LaNbO4 (P-4m2), at 8 GPa by PBE => calculated energy gap 1.41 eV [lab value: LaNbO4 (monoclinic fergusonite, C2/c) at ambient pressure: band gap 4.35 eV (powder, UV-vis diffuse reflectance)]
Ge₂N₂O (Cmc2₁), under uniaxial strain of +2.4% in the [001] direction, other dimensions fixed by HSE06@PBE => calculated energy gap 3.78 eV
Li3Cl2Br (P-6m2) by PBEsol => calculated energy gap 4.46 eV
SrPbSn₂O₆ (I4̄2m) by vdW-DF2 => calculated energy gap 1.45 eV
Hg (P6/mmm), uniaxially strained by +1.6% along [0001] by LDA => calculated energy gap 0.00 eV [lab value: unstrained Hg (solid, R-3m): band gap 0 eV (a metal, no gap)]
In₂Ga₂SSe₃ (P3m1), under 2 GPa pressure by PBE+D2 => calculated energy gap 0.63 eV
Pr₃InN (Pm3̄m), -1.6% equibiaxial strain in (001) by PBEsol => calculated energy gap 0.00 eV
Cd₂SeTe (P3m1), uniaxially strained by -2% along [11̄00] by HSE06 => calculated energy gap 0.72 eV
MgZnNF (P6̄m2), -2% equibiaxial strain in (0001) by HSE06 => calculated energy gap 0.96 eV
W₂Mo₂S₃Te₅ (Pm), uniaxially strained by -1.5% along [100] by r2SCAN+D3(BJ) => calculated energy gap 0.87 eV
Pb4Sn2Se4TeS (Amm2) by RPBE (remark: doubtful: the gap is so narrow that the bands may be crossed or inverted) => calculated energy gap 0.10 eV
4H-Ge (P63/mmc) by r2SCAN => calculated energy gap 0.27 eV
FeBr₂, sheet, both in-plane lattice constants changed by +2% by LDA (VWN) => calculated energy gap 0.00 eV
rh-In₂O₃ by PBE => calculated energy gap 0.94 eV [lab value: optical gap 3.7 eV (corundum (α))]
SrPbTi2O6 (Fm-3m) by HSE06 => calculated energy gap 3.25 eV [lab value: Pb0.5Sr0.5TiO3 (alloy): optical gap 3.55 eV (film)]
BiPO₄ (Cmcm), under 6 GPa pressure by PBEsol => calculated energy gap 3.84 eV [lab value: BiPO4 (phase not stated) at ambient pressure: optical gap 4.2 eV (Tauc-type extrapolation, hydrothermal powder, UV-Vis diffuse reflectance)]